First-principles data

Compound	Symmetry	Case	Theory	Remark	Result	measured
MgAl$_2$	Fmmm	-	r²SCAN	-	density of electronic states g(E) within roughly 0.4 eV on either side of the Fermi level 0.375 states/eV per atom	-
ZrNb$_5$N$_6$	R32	-	LAK	doubtful: the average over energy may be far from the value at the Fermi level itself, and can even change the other way	density of electronic states g(E) within roughly 0.4 eV on either side of the Fermi level 0.264 states/eV per atom	-
InAlN2	P3m1	-	GGA-PBEsol	doubtful	⟨ε$_∞$⟩ 6.410; n$_∞$ (orientational average) 2.532	-
2H-MoTe2	P63/mmc	-	GW (G₀W₀@PBE)	-	theoretical minimum direct energy gap 1.298 eV	smallest direct gap 1.06 eV (roughly, as the A exciton's energy, at an unstated temperature, by spectroscopic ellipsometry, on exfoliated multilayer flakes)
hexagonal CsMgCl$_3$	P6$_3$/mmc	-	WC	-	hole effective mass m$_h$* harmonically averaged over directions 2.314 mₑ	-
GeSb$_2$SeTe$_3$	Imm2	-	r2SCAN+rVV10	doubtful: it includes the strain energy of another functional's geometry	formation enthalpy -0.03 eV atom⁻¹	-
TaTiN$_2$	Pmm2	-	GGA-PBE	-	magnetization M 0.00 μB/atom	-
CaMgPt$_3$O$_8$	R3m	-	HSE06@PBE	-	theoretical minimum direct energy gap 3.265 eV	-
Nb$_2$MoVS$_8$	Pm	-	revTPSS	-	density of electronic states g(E) within roughly 0.4 eV on either side of the Fermi level 0.643 states/eV per atom	-
Bi$_2$Sb$_4$Se$_3$Te$_6$	-	sheet	GGA-PBEsol	-	ionization potential 5.18 eV	-
Au2SiCO	Amm2	-	GGA-PBEsol	doubtful	density of electronic states g(E) within roughly 0.2 eV on either side of the Fermi level 0.263 states/eV per atom	-
Nb$_6$WC$_2$N$_5$	P3m1	-	PET-OMAD-S (machine-learned potential)	-	average volume per atom 10.8 Å^3/atom	-
Bi$_4$Sb$_2$Te$_9$	-	sheet, both in-plane lattice constants changed by -1%	GGA-PBEsol	-	strain-induced change in total energy 1.506 meV atom⁻¹; average in-plane stress σ$_{2D}$ (+ tensile, − compressive) -0.762 N/m	-
Hg2FI	I4mm	-	r²SCAN	-	theoretical minimum direct energy gap 3.008 eV	-
K2RuMoO6	P4/mmm	-	r²SCAN	-	formation enthalpy -1.83 eV atom⁻¹	-
WNbVSi6	P2	-2.4% uniaxial strain along [001], other dimensions held	GGA-PBE	-	theoretical bandgap energy 0.00 eV	-